Simulation summary

In the lab, unstrained B3V2 (Cmcm) shows a volume of 8.41 Å³/atom (diffraction). When orthorhombic B3V2 (Cmcm, No. 63) (-2% biaxial strain in the (001) plane) is calculated with r2SCAN+D3(BJ), the volume is 7.8 Å³ per atom.
When monoclinic Br4Cl2Cs5Rb (C2/m, No. 12) is calculated with PBEsol, the volume is 43.7 Å³ per atom.